Computed values

TiNbSi4 [F222], Zn_Si (14-fold site), 25% Zn
functional: DFT-PBEsol
density of states within about 0.4 eV of the Fermi level: 0.551 states/eV per atom

TaW [Pm-3m], (110) surface, 13.8 Å film
functional: EAM (force field)
surface energy: 2.21 J/m²

TaV2W3 [Cmmm]
functional: PET-OMat-S (machine-learned potential)
formation energy: -0.05 eV per atom

GaAl3B2N6 [Cm]
functional: vdW-DF-cx
remark: doubtful
hole mass (harmonic mean over directions): 0.887 m_e

rock-salt ScN, Ti_Sc, 12.5% Ti
functional: optB88-vdW
calculated gap between filled and empty levels: 0.000 eV

Bi2Te3 [R-3m], two-dimensional structure, 3 layers
functional: PBE+D3(BJ)
calculated band gap: 0.45 eV
lab value: Bi2Te3 (rhombohedral tetradymite, R-3m): band gap = 0.14 eV (film, 10 layers, 300 K, ARPES)

m-HfO2, neutral Hf_i, 24-atom cell, Hf-rich
functional: PBE+rVV10L
remark: doubtful: it includes the strain energy of another functional's geometry
formation energy: 5.74 eV

ordered Al0.25Ga0.75F3 [Im-3m]
functional: PBE+D3(BJ)
remark: doubtful: it includes the strain energy of another functional's geometry
energy of mixing from AlF3 and GaF3 in the Pm-3m structure: 8.702 meV/atom

ordered TiSi0.5Ge0.5 [P2/m], Sb_Ge, under +1.5% of biaxial strain in the (001) plane (on the ordered crystal's own axes), 1 in 6
functional: DFT-PBEsol
substitution energy: 0.61 eV

Mg3ZnSi2O8 [P-3m1]
functional: MACE-MPA-0+D3(BJ) (machine-learned potential)
elastic constant C44: 67.35 GPa
Poisson's ratio (Hill average): 0.324
longitudinal speed of sound in a polycrystal: 7.087 km/s
transverse speed of sound in a polycrystal: 3.614 km/s
elastic Debye temperature: 549.1 K

4H-PbI2, two-dimensional structure, 1 layer
functional: r²SCAN+D3(BJ)
mean electron effective mass: 0.28 electron masses

jacutingaite (Pt2HgSe3), neutral V_Pt (6-fold site), 36-atom cell, from the pure elements
functional: DFT-r2SCAN
remark: doubtful: it includes the strain energy of another functional's geometry
formation energy: 0.98 eV

Sn2GeC [P-4m2]
functional: DFT-PBEsol
density of states within about 0.4 eV of the Fermi level: 0.206 states/eV per atom
highest zone-centre vibration of the computed cell: 473.7 cm⁻¹
energy of mixing from SnGe and SnC in the F-43m structure: 239.3 meV/atom

TaWSi4 [C2/m], neutral V_Si (next to 5 Si, 3 Ta and 2 W), 36-atom cell, from the pure elements
functional: MACE-MPA-0 (machine-learned potential)
formation energy: 1.98 eV

CsCl-type LiAg [Pm-3m]
functional: LAK
volume: 17.2 Å³ per atom
lab value: volume = 15.90 Å³/atom (diffraction)

Ti5C2N3 [C2/m]
functional: DFT-PBEsol
density of states within about 0.2 eV of the Fermi level: 0.347 states/eV per atom